Calculated properties

DFT-PBEsol run on Ta₂NbWC₃ (R3m, No. 160) finished: bulk modulus = 310 GPa
DFT (r2SCAN) run on Pt₂Se₃Te, two-dimensional crystal finished: calculated widest gap near the Fermi level = 0.567 eV, calculated gap between filled and empty levels = 0.567 eV
hybrid DFT (HSE06) run on TiV₂NiSi₂ (R3̄m, No. 166) finished: calculated band gap = 0.0 eV
HSE06+D3 run on Sc₂Se₃ (R3̄m, No. 166) finished: calculated band gap = 2.1 eV; vs measured: Sc2Se3 (Fddd): band gap = 2.13 eV
hybrid DFT (HSE06) run on KAcSeTe (112̄0) (R3m, No. 160), 4.6 Å film finished: calculated smallest direct gap = 3.181 eV
rev-vdW-DF2 run on gamma′-GaSe, two-dimensional crystal, 2 layers finished: ionization energy = 5.6 eV; vs measured: GaSe (P-6m2): ionisation energy = 5.4 eV (ultraviolet photoemission in ultrahigh vacuum)
MACE-MPA-0+D3(BJ) (machine-learned potential) run on Rb₂MgFeH₆ (P3̄m1, No. 164) finished: formation energy = -0.3 eV per atom
hybrid DFT (HSE06) run on Rh₃Ga₄ (R3̄m, No. 166) finished: density of states within about 0.4 eV of the Fermi level = 0.355 states/eV per atom
DFT (r2SCAN) run on Sr₂Pt₂Sn (P1̄, No. 2) finished: lattice constant a = 5.906 Å, lattice constant b = 5.907 Å, lattice constant c = 8.442 Å
r²SCAN+SOC run on Sc₃TaNb₂C₆ (010) (C2/m, No. 12), 9.5 Å film (remark: doubtful: it includes the strain energy of another functional's geometry) finished: surface energy = 3.1 J/m²
DFT (r2SCAN) run on Na₂SO₃ (P3̄, No. 147), neutral oxygen interstitial (Oᵢ), 36-atom cell finished: largest shift of a host atom = 0.637 Å
MS-PBEl run on CsCl-type RuSi (Pm3̄m, No. 221), substitutional rhenium on the silicon site (Re_Si), 1 in 16 finished: density of states within about 0.4 eV of the Fermi level = 0.212 states/eV per atom, spin polarisation near the Fermi level = 18.76 %, net spin moment of the cell = 2.194 μB, largest spin moment on one atom = 1.555 μB
DFT (r2SCAN) run on Hf₂RuZn (P4/mmm, No. 123), neutral missing hafnium atom (v_Hf), 32-atom cell, from the pure elements finished: formation energy = 2.7 eV
HSE06+D3(BJ) run on Y₂OBr₂ (C2/m, No. 12), two-dimensional crystal, 2 layers (remark: doubtful: this k-mesh is coarse for a metal) finished: ionization energy = 4.4 eV
vdW-DF-cx run on SrNbIr (P4/nmm, No. 129), substitutional hafnium on the niobium site (Hf_Nb), 1 in 8 (remark: doubtful: it includes the strain energy of another functional's geometry) finished: substitution energy = -0.9 eV
BLYP run on LaNi₂SbN (100) (Cmcm, No. 63), 3.8 Å film finished: density of states within about 0.2 eV of the Fermi level = 0.573 states/eV per atom
r²SCAN+rVV10 run on VPt3Se8 (P2/m), neutral Se-on-Pt antisite (site 2 of 3), 24-atom cell finished: density of states within about 0.4 eV of the Fermi level = 0.368 states/eV per atom, spin polarisation near the Fermi level = 38.47 %, net spin moment of the cell = 3.037 μB, largest spin moment on one atom = 1.786 μB
MS-B86bl run on CdHgSeTe (P3m1, No. 156) finished: calculated gap between filled and empty levels = 0.000 eV
DFT-PBEsol run on Ta₂MoCo₉ (P3̄m1, No. 164) finished: density of states within about 0.4 eV of the Fermi level = 0.959 states/eV per atom, shear modulus (Hill average) = 160.5 GPa, Young's modulus (Hill average) = 404.4 GPa, elastic constant C11 = 517.4 GPa, elastic constant C12 = 175.7 GPa, elastic constant C13 = 149.4 GPa
OFR2 run on Co₂PdNi (P3m1, No. 156), substitutional copper on the palladium site (Cu_Pd) (next to 3 Co and 9 Pd), 25% Cu (remark: doubtful: the average over energy may be far from the value at the Fermi level itself, and can even change the other way) finished: density of states within about 0.4 eV of the Fermi level = 0.994 states/eV per atom
DFT-PBEsol run on HfIrCoAl (110) (F4̄3m, No. 216), 8.7 Å film finished: mean distance to the nearest neighbour = 2.574 Å, distance between the film's outermost nuclei = 6.646 Å, shortest distance between two atoms = 2.476 Å
PET-OMat-S (machine-learned potential) run on MgZn3Se2Te2 (Cmm2) finished: shear modulus (Hill average) = 20.63 GPa, Young's modulus (Hill average) = 53.68 GPa, Poisson's ratio (Hill average) = 0.301, longitudinal speed of sound in a polycrystal = 3.893 km/s, transverse speed of sound in a polycrystal = 2.078 km/s, elastic Debye temperature = 228.9 K
r²SCAN+D3(BJ) run on MgSnSi2O6 (R3), sheet, 1 layer finished: cleavage energy = 0.3 J/m²
DFT (r2SCAN) run on CsB₂TaO₆ (Pmn2₁, No. 31), substitutional niobium on the tantalum site (Nb_Ta), 1 in 4 finished: calculated widest gap near the Fermi level = 3.847 eV, calculated gap between filled and empty levels = 3.847 eV